DFT results

tetragonal Be2 Ca1 N2 (I4/mcm) was studied in GGA-PBEsol (remark: without LO-TO splitting), where its highest zone-center phonon frequency equals 1113 cm-1. Within GGA-PBEsol, tetragonal ordered Cd<sub>0.5</sub>Zn<sub>0.5</sub>Te (P-4m2) (remark: without LO-TO splitting) is found to have a highest zone-center phonon frequency of 183 cm-1. rhombohedral Cd1 Cl2 (R-3m) (P = 3 GPa) was studied in PBE+D3(BJ) (remark: without LO-TO splitting), where its highest zone-center phonon frequency equals 250 cm-1. Within GGA-PBEsol, trigonal ordered Cd<sub>0.5</sub>Hg<sub>0.5</sub>S (P3m1) (remark: without LO-TO splitting) is found to have a highest zone-center phonon frequency of 290 cm-1. fluorite-type AuGa<sub>2</sub> (uniaxial strain ε = +1.2% along [001]) was studied in GGA-PBEsol (remark: without LO-TO splitting), where its highest zone-center phonon frequency equals 152 cm-1. trigonal Ca3 Sb2 (P-3m1) was studied in GGA-PBEsol (remark: without LO-TO splitting), where its highest zone-center phonon frequency equals 188 cm-1. Within EAM (force field), monoclinic Mo2 Ta1 Ti1 (P2/m) (remark: without LO-TO splitting) is found to have a highest zone-center phonon frequency of 275 cm-1. Within GGA-PBEsol, SrCl2 (Pnnm) (remark: without LO-TO splitting) is found to have a highest zone-center phonon frequency of 230 cm-1. Measurements on IrO2 (P42/mnm) find a highest zone-centre phonon of 752 cm⁻¹ (rutile, A1g, highest of Raman-active modes only, Raman scattering). Within PET-OMAD-S (machine-learned potential), rutile-type IrO<sub>2</sub> (remark: without LO-TO splitting) is found to have a highest zone-center phonon frequency of 774 cm-1. rhombohedral Al1 B1 N2 (R3m) was studied in GGA-PBEsol (remark: without LO-TO splitting), where its highest zone-center phonon frequency equals 1022 cm-1. As measured, GaSb (F-43m) has a highest zone-centre phonon of 226 cm⁻¹ (by Raman scattering, on a bulk sample). GaSb-I (+2% isotropic strain within the (001) plane) was studied in GGA-PBEsol (remark: without LO-TO splitting), where its highest zone-center phonon frequency equals 215 cm-1. In the lab, Ba2MgWO6 (Fm-3m) at ambient pressure shows a highest zone-centre phonon of 812 cm⁻¹ (powder, Raman). Within GGA-PBEsol, double perovskite Ba<sub>2</sub>MgWO<sub>6</sub> (Fm-3m) (P = 5 GPa) (remark: without LO-TO splitting) is found to have a highest zone-center phonon frequency of 833 cm-1. Within GGA-PBEsol, hexagonal Pd1 Se1 (P6<sub>3</sub>/mmc) (remark: without LO-TO splitting) is found to have a highest zone-center phonon frequency of 191 cm-1. Within GGA-PBEsol, cubic H2 Sr1 (Fm-3m) (remark: without LO-TO splitting) is found to have a highest zone-center phonon frequency of 859 cm-1. LaIn3 (Pm-3m) was studied in PET-OMAD-S (machine-learned potential) (remark: without LO-TO splitting), where its highest zone-center phonon frequency equals 138 cm-1. trigonal ordered In<sub>0.5</sub>Sc<sub>0.5</sub>N (P3m1) was studied in PET-MAD-S 1.6 (machine-learned potential) (remark: without LO-TO splitting), where its highest zone-center phonon frequency equals 556 cm-1. Within r²SCAN, perovskite Ti<sub>3</sub>AlC (remark: without LO-TO splitting) is found to have a highest zone-center phonon frequency of 694 cm-1. wurtzite CdSe was studied in GGA-PBEsol (remark: without LO-TO splitting), where its highest zone-center phonon frequency equals 185 cm-1. In experiments on unstrained CdF2 (Fm-3m), the highest zone-centre phonon is 315 cm⁻¹ (300 K, Raman scattering). Within GGA-PBEsol, fluorite CdF2 (Fm-3m) (on the lattice of CaF2) (remark: without LO-TO splitting) is found to have a highest zone-center phonon frequency of 287 cm-1. orthorhombic B1 Ti1 (Pnma) was studied in GGA-PBEsol (remark: without LO-TO splitting), where its highest zone-center phonon frequency equals 787 cm-1. Experiment gives K1 O3 Ta1 (Pm-3m) a highest zone-centre phonon of 543 cm⁻¹ (powder, 300 K, infrared reflectivity). cubic K1 O3 Ta1 (Pm-3m) was studied in GGA-PBEsol (remark: without LO-TO splitting), where its highest zone-center phonon frequency equals 533 cm-1. Within revPBE, tetragonal Hf2 Pd1 (I4/mmm) (+1% isotropic strain within the (001) plane) (remark: without LO-TO splitting) is found to have a highest zone-center phonon frequency of 164 cm-1. tetragonal B2 Co2 La1 (I4/mmm) (uniaxial strain ∥ [001]: +3%, transverse dimensions constant) was studied in CHGNet 0.3.0 (machine-learned potential) (remark: without LO-TO splitting), where its highest zone-center phonon frequency equals 570 cm-1. cubic Ca3 Cl3 P1 (Pm-3m) (+1.5% isotropic strain within the (001) plane) was studied in GGA-PBEsol (remark: without LO-TO splitting), where its highest zone-center phonon frequency equals 285 cm-1. Within GGA-PBE, hexagonal Mo1 Sb1 (P-6m2) (remark: without LO-TO splitting) is found to have a highest zone-center phonon frequency of 243 cm-1. As measured, PbTiO3 (tetragonal perovskite, P4mm) at ambient pressure has a highest zone-centre phonon of 626.8 cm⁻¹ (ceramic, 300 K, unpolarised Raman). Within GGA-PBEsol, tetragonal PbTiO<sub>3</sub> (P4mm) (P = 15 GPa) (remark: without LO-TO splitting) is found to have a highest zone-center phonon frequency of 607 cm-1. In2PAs (R-3m) was studied in MACE-MPA-0 (machine-learned potential) (remark: without LO-TO splitting), where its highest zone-center phonon frequency equals 187 cm-1. YB2 (P6/mmm) (on the lattice of ScB2) was studied in PET-OMAD-S (machine-learned potential) (remark: without LO-TO splitting), where its highest zone-center phonon frequency equals 804 cm-1. trigonal Ag1 Al1 Cu1 Ir1 (P3m1) was studied in GGA-PBEsol (remark: without LO-TO splitting), where its highest zone-center phonon frequency equals 379 cm-1. tetragonal B2 C2 Sc1 (P4/mbm) was studied in GGA-PBEsol (remark: without LO-TO splitting), where its highest zone-center phonon frequency equals 1421 cm-1. rhombohedral Al1 Cd1 In1 O4 (R3m) was studied in GGA-PBEsol (remark: without LO-TO splitting), where its highest zone-center phonon frequency equals 672 cm-1. Within PET-OMAD-S (machine-learned potential), Lu (P63/mmc) (at 0.5 GPa) (remark: without LO-TO splitting) is found to have a highest zone-center phonon frequency of 114 cm-1.